First-principles data

Cr2Sb2Al2O9 (Pbam)
functional: PBE+U
heat of formation: -2.53 eV/atom

carbon (Cmcm, orthorhombic)
functional: CHGNet 0.3.0 (machine-learned potential)
lowest Γ-point phonon frequency excluding acoustic modes (imaginary reported as negative): 167.7 1/cm

NbNO (I41md), +2% uniaxial strain along [110], other dimensions held
functional: WC
calculated energy gap: 0.96 eV
lab value: NbNO (P21/c): optical gap = 2.1 eV (at an unstated temperature, on a film)

ordered Hf$_{0.25}$Ti$_{0.75}$O$_2$ (C222, orthorhombic), at 16 GPa
functional: hybrid DFT (HSE06)
calculated energy gap: 3.61 eV

ordered Mg$_{0.25}$Cd$_{0.5}$Hg$_{0.25}$Te (Pm, monoclinic)
functional: DFT-PBEsol
average electron effective mass: 0.06 m_e

zinc aluminum selenide (Fd$\bar{3}$m, cubic)
functional: DFT-PBE
ν$_{VRH}$: 0.281
polycrystalline longitudinal sound velocity: 4.886 km s⁻¹
v$_t$ (polycrystal): 2.695 km s⁻¹
elastic Debye temperature θ$_D$: 319.9 K

GeTiO$_4$ (P312, trigonal), +1% biaxial strain in the (0001) plane
functional: HSEsol
calculated E$_g$ (direct): 5.771 eV

W3MoSe6Te2 (Pmm2), +2% uniaxial strain along [001], other dimensions held
functional: DFT (LDA)
harmonic mean of the directional hole effective masses: 0.988 m_e

V$_2$AsPO$_8$ (I$\bar{4}$, tetragonal), on the lattice of Al2AsPO8
functional: DFT-PBEsol
⟨d$_{NN}$⟩: 1.676 Å
mean V-site bond distance (CN = 4): 1.873 Å

Ag2PbPBr (Cmmm), at the lattice parameters of K2PbPBr
functional: PW91
remark: doubtful
density of states within about 0.2 eV of the Fermi energy: 0.497 states/eV per atom

Cd3ZnSe4 (P3m1), -2.25% biaxial strain in the (0001) plane
functional: HSE06@PBE
calculated energy gap: 1.44 eV

delta′-niobium mononitride
functional: PET-OMAD-S (machine-learned potential)
C$_{44}$: 205.6 GPa
ν$_{VRH}$: 0.239
polycrystalline longitudinal sound velocity: 8.200 km s⁻¹
v$_t$ (polycrystal): 4.803 km s⁻¹
elastic Debye temperature θ$_D$: 720.0 K
lab value: NbN (hexagonal epsilon-NbN, P63/mmc): Poisson's ratio = 0.272 (ceramic, 300 K, ultrasonic interferometry), longitudinal speed of sound = 8.77 km/s (ceramic, 300 K, ultrasonic interferometry), transverse speed of sound = 4.91 km/s (ceramic, 300 K, ultrasonic interferometry); NbN (phase not stated): Debye temperature = 309 K

Ge2SSe (Pmn21)
functional: DFT (LDA)
B$_0$: 48 GPa

TaWS$_2$Se$_2$ (P3m1, trigonal)
functional: PBE+D3(BJ)
heat of formation: -0.85 eV/atom

Sr$_3$Zr$_2$RuO$_9$ (P4/mmm, tetragonal)
functional: MACE-MPA-0 (machine-learned potential)
G$_{Hill}$: 78.55 GPa
Young's modulus E in the Hill approximation: 201.4 GPa
C$_{11}$: 289.2 GPa
C$_{12}$: 83.77 GPa
C$_{13}$: 83.57 GPa
C$_{33}$: 306.6 GPa

FeSi (P213), on the lattice of RuSi
functional: DFT-PBE
net magnetization: 0.52 μ_B/atom
lab value: unstrained FeSi (phase not stated): saturation moment per atom = 0.1 μB (5 K, disordered alloy, per Fe atom, magnetisation measurements)

EuFeCo$_4$ (Immm, orthorhombic)
functional: PBE+U
heat of formation: 0.09 eV/atom

Fe$_4$Ni (R$\bar{3}$m, rhombohedral)
functional: EAM (force field)
remark: without LO-TO splitting
maximum zone-center phonon frequency (no LO-TO splitting): 283 1/cm

scandium orthotantalate (C2/c, monoclinic)
functional: DFT-PBEsol
mass density: 7.386 g cm⁻³
⟨d$_{NN}$⟩: 1.940 Å
cell length a: 6.735 Å
cell length b: 10.54 Å
cell parameter along the c axis: 4.918 Å
∠(a, c) of the conventional cell: 131.7 °

Li$_2$Sr$_6$SbAsO$_{12}$ (R$\bar{3}$, rhombohedral), -0.8% biaxial strain in the (11-20) plane
functional: DFT (r2SCAN)
average electron effective mass: 0.46 m_e

dhcp Pd (P63/mmc), started as P63/mmc
functional: EAM (force field)
G$_{Hill}$: 35.08 GPa
Young's modulus E in the Hill approximation: 99.29 GPa
E − E$_{fcc}$: 1.52 meV per atom
lab value: Pd (Fm-3m): shear modulus = 44.1 GPa (polycrystal, 293 K); Pd (fcc, Fm-3m): Young's modulus = 121 GPa (293 K, dynamic)

ordered Hf$_{0.5}$Ti$_{0.5}$Se$_2$ (P$\bar{4}$m2, tetragonal), at 6 GPa
functional: DFT-PBEsol
ΔV/V$_0$: -5.796 %

Sr2HgB2O6 (R-3m), -1% biaxial strain in the (0001) plane
functional: PET-OMAD-S+D3(BJ) (machine-learned potential)
strain-induced change in total energy: 2.048 meV per atom
average in-plane stress (σ$_{xx}$ + σ$_{yy}$)/2 (tensile > 0): -2.680 GPa

ordered CuCl$_{0.5}$Br$_{0.5}$ (P3m1, trigonal), +0.8% biaxial strain in the (0001) plane
functional: DFT-PBE
average electron effective mass: 0.17 m_e